Simulation summary

[PET-OMAD-S (machine-learned potential)] tellurium-I, -2.25% uniaxial strain along [11-20], other dimensions held (remark: without LO-TO splitting): highest optical phonon frequency at Γ = 121 cm^-1; vs observed: unstrained Te (P3221): highest zone-centre phonon = 141 cm⁻¹ (Raman at room temperature)
[SevenNet-l3i5 (machine-learned potential)] rhombohedral germanium monotelluride, at 1.5 GPa (remark: without LO-TO splitting): highest optical phonon frequency at Γ = 113 cm^-1; vs observed: GeTe (rhombohedral ferroelectric, R3m) at ambient pressure: highest zone-centre phonon = 127 cm⁻¹ (Raman scattering)